Simulation summary

Q: What does DFT (PBEsol) give for AlGa3P4 (P-43m)?
A: The calculated direct gap E_g,dir is 1.518 eV.

Q: What does DFT (PBEsol) give for Ba₂TiSnO₆ (P4/mmm) (biaxial ε_∥ = +1.2%, (001) plane)?
A: The energy relative to the unstrained structure is 3.546 meV/atom and the average of the two in-plane principal stresses (tension taken as positive) is 3.718 GPa.

Task: estimate the DFT (PBEsol) result for SnGe (P63mc).
Answer: atomic volume 28.4 A^3/atom

Q: What does MACE-MPA-0 (machine-learned potential) give for KLiNb₂O₆ (R3)?
A: The atomic volume is 15.1 A^3/atom.

Task: estimate the r2SCAN meta-GGA result for Sr₂H₂ClBr (P4mm) (+1.6% [100] uniaxial strain).
Answer: calculated E_gap 4.38 eV

Q: What does DFT (PBE) give for MgIn (P4/mmm) (biaxial ε_∥ = -1%, (110) plane)?
A: The atomic volume is 23.3 A^3/atom.
Measurements on unstrained MgIn (P4/mmm) find a volume of 23.03 Å³/atom (diffraction).

Task: estimate the DFT (PBE) result for Mn2Ir3Cu3 (P-4m2) (at 15 GPa).
Answer: total magnetic moment per atom 0.77 μB per atom

Q: What does vdW-DF-cx give for Zn2NBr (P3m1) (on the lattice of Zn2NI) (remark: without LO-TO splitting)?
A: The highest phonon wavenumber at q = 0 (without LO–TO splitting) is 584 1/cm.

Task: estimate the PBE+D3(BJ) result for Cu₂PI (P3m1) (remark: doubtful).
Answer: lattice parameter c 6.961 angstrom

Q: What does DFT (PBE) give for Cr3P (I-42m) (-2% biaxial strain in the (110) plane) (remark: doubtful)?
A: The energy relative to the unstrained structure is 14.39 meV/atom.

Task: estimate the WC result for In₂GaAlO₆ (P6̄m2) (pressurized to 3 GPa).
Answer: calculated direct gap E_g,dir 2.079 eV

Q: What does DFT-LDA give for Mn2P2O7 (P21/c) (+1.6% biaxial strain in the (001) plane) (remark: not the ground state)?
A: The electron band mass is 2.95 m_e.

Q: What does GLLB-SC give for YAl₇N₈ (Cmmm) (remark: doubtful)?
A: The electron band mass is 0.49 m_e.

Q: What does DFT (PBE) give for a two-dimensional crystal of BiInTe₃ (remark: doubtful)?
A: The CBM depth below vacuum is 4.69 eV.

Task: estimate the r2SCAN meta-GGA result for GaAl₂PAs₂ (Cm) (biaxial ε_∥ = -1.5%, (001) plane).
Answer: electron band mass 0.34 m_e

Task: estimate the LAK result for CSi₅ (I4̄m2) (remark: doubtful).
Answer: average DOS within approximately ±0.2 eV of the Fermi level 0.018 states/eV per atom

Q: What does DFT (PBEsol) give for CoCu₃ (R3̄m) (biaxial ε_∥ = -3%, (112̄0) plane)?
A: The average DOS within approximately ±0.2 eV of the Fermi level is 0.666 states/eV per atom, the ⟨v_F⟩ is 4.177 10⁵ m/s, the spin polarization P close to the Fermi level is -49.23 %, the maximum spin magnetic moment on a single atom is 1.477 μB, the energy relative to the unstrained structure is 19.85 meV/atom and the average of the two in-plane principal stresses (tension taken as positive) is -9.844 GPa.

Task: estimate the DFT (PBEsol) result for TaSi (Cmmm).
Answer: atomic volume 15.4 A^3/atom

Task: estimate the DFT-LDA result for Ga₃P₂As (P3m1).
Answer: electron band mass 0.08 m_e

Task: estimate the GFN1-xTB (tight binding) result for Mo₂SSe₃ (Pmn2₁) (biaxial ε_∥ = -0.8%, (001) plane) (remark: doubtful: it relaxed to a cell whose proportions differ from the given one's by over 8%).
Answer: electron band mass 1.09 m_e

Q: What does r2SCAN meta-GGA give for AlB2-type TiB2 (P6/mmm)?
A: The average DOS within approximately ±0.2 eV of the Fermi level is 0.125 states/eV per atom.

Q: What does DFT-LDA give for CdHgTe₂ (P4/mmm) (+1.5% [001] uniaxial strain)?
A: The average DOS within approximately ±0.2 eV of the Fermi level is 0.481 states/eV per atom, the energy relative to the unstrained structure is 1.769 meV/atom and the uniaxial stress σ (positive in tension) is 1.387 GPa.

Task: estimate the PBE+D3(BJ) result for SiGe₅N₈ (Pm) (-3% biaxial strain in (010), no Poisson relaxation).
Answer: calculated E_gap 3.12 eV

Q: What does r2SCAN meta-GGA give for CSi₂O₆ (C222)?
A: The electron band mass is 0.53 m_e.

Q: What does r2SCAN meta-GGA give for K₂Tl₃FeO₄ (Ibam)?
A: The total magnetic moment per atom is 0.00 μB per atom.

Task: estimate the HSE06@PBE result for Mo₄SeTe₇ (Pm) (biaxial ε_∥ = +1.5%, (001) plane).
Answer: calculated E_gap 1.04 eV

Q: What does DFT (PBE) give for BaCa2PAs (P4mm) (-0.8% biaxial strain in the (100) plane)?
A: The calculated direct gap E_g,dir is 1.825 eV.

Q: What does r2SCAN meta-GGA give for Cs₂Mn₃TiF₁₂ (R3̄m)?
A: The maximum spin magnetic moment on a single atom is 4.600 μB.

Task: estimate the DFT (PBEsol) result for Ru₂Rh₃Co₃ (P3m1) (biaxial ε_∥ = +3%, (0001) plane).
Answer: out-of-plane strain ε_⊥ for the (0001) orientation -1.780 %

Task: estimate the PBE+U result for PtFe₂O₄ (Imma).
Answer: maximum spin magnetic moment on a single atom 3.720 μB

Q: What does DFT (PBEsol) give for Cd2MnTe3 (Cm)?
A: The total magnetic moment per atom is 0.00 μB per atom.

Task: estimate the DFT (PBEsol) result for Mg₃SSe₂ (P3m1).
Answer: calculated direct gap E_g,dir 2.555 eV